First-principles data

At the HSEsol level, lithium strontium silver oxide (LiSr2AgO4) (P4/mmm, #123) (+3% uniaxial strain along [001]) shows an average volume per atom of 13.7 Å^3/atom.
At the vdW-DF3-opt1 level, niobium tungsten boride (NbWB2) (Amm2, #38) shows a density of states N(E) averaged over approximately E_F ± 0.2 eV of 0.372 states/eV per atom and an avg. Fermi velocity v_F of 5.871 10⁵ m/s.
As measured, SiO2 (P3221) at ambient pressure has a highest zone-centre phonon of 1157 cm⁻¹ (1.5 K, infrared reflectivity fit). According to DFT (PBEsol), alpha-quartz silica (at 8 GPa) (remark: without LO-TO splitting) has a top zone-centre optical mode of 1121 cm^-1.
According to r2SCAN+SOC, MgTiAu2 intermetallic (P63/mmc, #194) has a density of states N(E) averaged over approximately E_F ± 0.2 eV of 0.544 states/eV per atom.
At the DFT (PBEsol) level, BaLa2Ga3 intermetallic (P4/mmm, #123) shows a bulk modulus B_0 of 45 GPa.
According to r2SCAN+rVV10, NaLi3Be2TeS3 (Cm) has an average volume per atom of 18.2 Å^3/atom.
At the PBEsol+DMFT level, niobium diselenide (R-3m, #166) shows a long-time d-shell moment in the paramagnet (maximum over sites) of 0.163 μB, a largest instantaneous d-electron local moment of 1.706 μB and an effective mass enhancement of 1.129.
At the hybrid DFT (HSE06) level, ilmenite-type calcium metaplumbate (R-3, #148) shows a C13 of 72.54 GPa, a C33 of 155.8 GPa, a C44 of 49.68 GPa, a Voigt-Reuss-Hill Poisson ratio ν_VRH of 0.316, a polycrystalline longitudinal elastic wave velocity v_l of 5.232 km s⁻¹ and a speed of sound (shear waves, polycrystal) of 2.715 km s⁻¹.
According to MACE-MPA-0 (machine-learned potential), W2Ni intermetallic (I4/mcm, #140) has a heat of formation of 0.07 eV per atom.
According to DFT (PBEsol), CaIrSn3 intermetallic (I4mm, #107) has a basal-plane resistivity scaling figure of merit (ρ_0λ) of 27.13 10⁻¹⁶ Ω m², a product of resistivity and electron mean free path along the c direction of 16.33 10⁻¹⁶ Ω m², a Voigt-Reuss-Hill Poisson ratio ν_VRH of 0.412, a polycrystalline longitudinal elastic wave velocity v_l of 3.506 km s⁻¹, a speed of sound (shear waves, polycrystal) of 1.354 km s⁻¹ and a Debye temperature from elastic constants of 156.9 K.
According to DSH+SOC, ordered Cs0.5Rb2.5AuBr2 (C2/m, #12) (-1.5% biaxial strain in the (001) plane, other dimensions held) has a theoretical energy band gap of 4.73 eV.
At the DFT (PBEsol) level, Mg2Pd3Sb (P-3m1) shows a frequency of the lowest Γ-point optical mode (negative values denote imaginary frequencies) of 73.05 cm^-1, an ab-plane electron-phonon resistivity at 300 K of 18.62 uOhm cm, a phonon contribution to the c-axis resistivity at 300 K of 17.39 uOhm cm, a λ_e-ph of 0.482 and a conduction-electron mean free path at 300 K of 7.328 nm.
In experiments on unstrained InN (P63mc), the volume is 15.39 Å³/atom (diffraction). According to PET-MAD-S 1.6+D3(BJ) (machine-learned potential), indium nitride (F-43m, #216) (+1.2% uniaxial strain along [111]) has an average volume per atom of 15.5 Å^3/atom.
According to PBEsol+SOC, ordered Mg0.5Zn0.5La (P4/mmm, #123) has a density of states N(E) averaged over approximately E_F ± 0.2 eV of 0.889 states/eV per atom and an avg. Fermi velocity v_F of 3.298 10⁵ m/s.
According to DFT (PBEsol), titanium tungsten palladium germanide (Ti2WPd3Ge3) (Amm2, #38) has a theoretical energy band gap of 0.00 eV.
At the hybrid DFT (HSE06) level, CsHg2 (Imma) (remark: doubtful: it relaxed to a cell whose proportions differ from the given one's by over 8%) shows a theoretical energy band gap of 0.00 eV.
According to DFT (PBEsol), LiYPtSn (F-43m) has a hole effective mass (harmonic mean over directions) of 0.266 m₀, a G_VRH of 57.09 GPa, a Young's modulus E in the Hill approximation of 144.9 GPa, a C11 of 155.0 GPa and a C12 of 79.58 GPa.
At the DFT (r2SCAN) level, rubidium aluminum hydride (Rb3AlH6) (Fm-3m, #225) shows an average volume per atom of 17.1 Å^3/atom.
According to r2SCAN+SOC, barium hexafluorotitanate (R-3m, #166) has an average volume per atom of 14.3 Å^3/atom.
According to optB86b-vdW, Mg2Y3Al intermetallic (P-3m1, #164) has an average volume per atom of 25.3 Å^3/atom.
According to PET-MAD-S 1.6+D3(BJ) (machine-learned potential), ordered In0.4Ga0.6N (I-4m2, #119) has a C44 of 116.6 GPa, a Voigt-Reuss-Hill Poisson ratio ν_VRH of 0.291, a Vickers hardness H_V from an empirical formula of 12.46 GPa, a polycrystalline longitudinal elastic wave velocity v_l of 6.524 km s⁻¹, a speed of sound (shear waves, polycrystal) of 3.540 km s⁻¹ and a Debye temperature from elastic constants of 502.3 K.
According to DFT (PBEsol), PbGeSiN4 (Imma, #74) has a Debye temperature from elastic constants of 600.3 K.
According to HISS, CaYAu2Ga4 (Amm2) has a density of states N(E) averaged over approximately E_F ± 0.2 eV of 0.174 states/eV per atom.
At the DFT (LDA) level, bismuth selenobromide (P63mc, #186) (+2.25% biaxial strain in the (0001) plane, other dimensions held) shows a frequency of the lowest Γ-point optical mode (negative values denote imaginary frequencies) of 19.19 cm^-1.
According to RPA@r2SCAN, barium hexafluorohafnate (R-3m, #166) has a heat of formation of -4.05 eV per atom.
As measured, BaNiGe (Pnma) has a volume of 25.03 Å³/atom (293 K, diffraction). At the MACE-MPA-0 (machine-learned potential) level, barium nickel germanide (BaNiGe) (P4/nmm, #129) shows an average volume per atom of 28.5 Å^3/atom.
At the evGW@r2SCAN level, GaBP2 (P-4m2) (+0.8% uniaxial strain along [100]) shows a theoretical E_g (direct) of 1.665 eV.
According to DFT (PBEsol), Al2In3N4Sb (R3m, #160) has a density of states N(E) averaged over approximately E_F ± 0.2 eV of 0.123 states/eV per atom.
According to DFT (PBEsol), NbVAl intermetallic (Imma, #74) has a bulk modulus B_0 of 170 GPa.
According to rVV10, MoZrSe3Te (P3m1, #156) (at 2 GPa) has a frequency of the lowest Γ-point optical mode (negative values denote imaginary frequencies) of 23.21 cm^-1.
At the DFT (r2SCAN) level, lutetium silver selenide (LuAgSe2) (P2/m, #10) shows a hole effective mass (harmonic mean over directions) of 0.324 m₀.
According to PBEsol0, Sn2ZrGeO8 (I-4, #82) (remark: doubtful: the cell is unstable against strain in DFT) has a C11 of 326.9 GPa, a C12 of 269.1 GPa, a C13 of 145.9 GPa, a C33 of 320.5 GPa and a C44 of 27.05 GPa.